Computed values

[rigid-ion Morse (force field)] BaAl2Zr2O8 (P-3): atomic volume = 17.9 Å³ per atom
[GAM] PbSn4Se5 (lead tin selenide) (#12), under biaxial strain of -1.2% in the (001) plane: atomic volume = 30.4 Å³ per atom
[MACE-MPA-0 (machine-learned potential)] Ca3ZrTiRuO9 (#38): atomic volume = 12.8 Å³ per atom
[DFT (r2SCAN)] BiSbOTe2 (#36): atomic volume = 28.3 Å³ per atom
[MACE-MPA-0 (machine-learned potential)] intermetallic Co2Ni2Cu (#160): atomic volume = 11.2 Å³ per atom
[DFT (PBEsol)] intermetallic Cu3AuAg6 (#5): atomic volume = 15.2 Å³ per atom
[hybrid DFT (HSE06)] Sn2Zn3Te2O3 (#1): atomic volume = 21.2 Å³ per atom
[DFT (r2SCAN)] AgAlSe2 (silver aluminum selenide) (#115), under biaxial strain of -1.5% in the (001) plane: atomic volume = 24.2 Å³ per atom; vs experiment: unstrained AgAlSe2 (I-42d): volume 23.83 Å³/atom (diffraction)
[r2SCAN+rVV10] BaSrLiRuO6 (F-43m): atomic volume = 12.3 Å³ per atom
[AM05] B2 VRu (Pm-3m), -1.2% uniaxial strain along [111]: atomic volume = 13.0 Å³ per atom; vs experiment: unstrained VRu (Pm-3m): volume 13.37 Å³/atom (diffraction)
[rVV10] C2H8N6NiS2 (#14): atomic volume = 10.0 Å³ per atom; vs experiment: volume 10.35 Å³/atom (293 K, diffraction)
[DFT (r2SCAN)] PbHOBr (P63mc): atomic volume = 20.2 Å³ per atom
[SevenNet-0 (machine-learned potential)] Mg2Hg3Zn2S7 (magnesium mercury zinc sulfide) (#160): atomic volume = 23.9 Å³ per atom
[PET-OMat-S (machine-learned potential)] Ba2OsP2 (barium osmium phosphide) (#139), under 1 GPa pressure: atomic volume = 31.0 Å³ per atom
[r2SCAN+D3(BJ)] CH2ClI (Pna21), +1% biaxial strain in the (001) plane: atomic volume = 20.0 Å³ per atom; vs experiment: unstrained CH2ClI (Pna21): volume 20.71 Å³/atom (180 K, diffraction)
[PET-MAD-S 1.6 (machine-learned potential)] CdGa4Sb4Se (#160): atomic volume = 28.9 Å³ per atom
[hybrid DFT (HSE06)] In6AsN5 (#157): atomic volume = 17.1 Å³ per atom
[DFT (PBEsol)] Sc3YN2 (scandium yttrium nitride) (#194): atomic volume = 16.4 Å³ per atom
[hybrid DFT (HSE06)] PdNi4Cu4In3 (P3m1), at 3 GPa: atomic volume = 13.5 Å³ per atom
[SevenNet-0 (machine-learned potential)] intermetallic Co3Pt5 (#25): atomic volume = 14.3 Å³ per atom
[hybrid DFT (HSE06)] α-B, -0.8% strain applied along the [11-20] axis: atomic volume = 7.1 Å³ per atom; vs experiment: unstrained B (R-3m): volume 7.32 Å³/atom (diffraction)
[DFT (r2SCAN)] Li2Ba2AsBi (Ama2) (remark: doubtful: the cell isn't fully relaxed): atomic volume = 30.4 Å³ per atom
[hybrid DFT (HSE06)] intermetallic Ca5PdAg4 (#123), -0.5% strain applied along the [100] axis: atomic volume = 25.4 Å³ per atom
[hybrid DFT (HSE06)] ZrS (zirconium sulfide) (#194): atomic volume = 17.4 Å³ per atom; vs experiment: ZrS (P4/nmm): volume 19.88 Å³/atom (diffraction)